We ran DD-RSH-CAM on a neutral sulfur antisite on the germanium site in Sr4GeS5 (I4) (40 atoms per supercell) and found that its calculated largest energy gap near the Fermi level is 2.994 eV and its calculated E_gap (HOMO-LUMO) is 2.994 eV.

We ran hybrid DFT (HSE06) on bismuth substituting for selenium (next to 3 Sn) in a sheet of Sn3TeSe8 (on 1 of 24 sublattice sites) and found that its calculated largest energy gap near the Fermi level is 0.771 eV and its calculated E_gap (HOMO-LUMO) is 0.000 eV.

We ran DFT (r2SCAN) on tin substituting for aluminum (next to 1 As and 3 P) in Ga3Al3P5As (P2) (on 1 of 6 sublattice sites) and found that its calculated largest energy gap near the Fermi level is 1.683 eV and its calculated E_gap (HOMO-LUMO) is 0.000 eV.

When In substituting for V in LaVO4 (P21/c) (25% In) is calculated with r2SCAN+D3(BJ)-ATM (remark: doubtful), the calculated largest energy gap near the Fermi level is 2.114 eV. Experiment gives undoped LaVO4 (monoclinic monazite, P21/c) a band gap of 3.5 eV (powder).

We ran RS-DDH on palmierite-type Ba3Nb2O8 (R-3m) and found that its calculated largest energy gap near the Fermi level is 7.117 eV and its calculated E_gap (HOMO-LUMO) is 7.117 eV.

When Sb2SeTe2 (P-1) is calculated with r2SCAN+D3(BJ), the calculated largest energy gap near the Fermi level is 0.286 eV and the calculated E_gap (HOMO-LUMO) is 0.286 eV. When Sb2SeTe2 (R-3m) is measured, the band gap is 0.34 eV (296 K, optical transmission).

We ran DFT (LDA) on CdBi2PbO6 (R3) and found that its calculated largest energy gap near the Fermi level is 1.821 eV and its calculated E_gap (HOMO-LUMO) is 1.821 eV.

When Au substituting for Zn (site 2 of 2) in Zn3WN4 (Pmn21) (1 in 12) is calculated with DFT (PBEsol), the calculated largest energy gap near the Fermi level is 1.924 eV and the calculated E_gap (HOMO-LUMO) is 0.000 eV. Experimentally, undoped Zn3WN4 (Pmn21) has a band gap of 4.0 eV (powder, diffuse reflectance).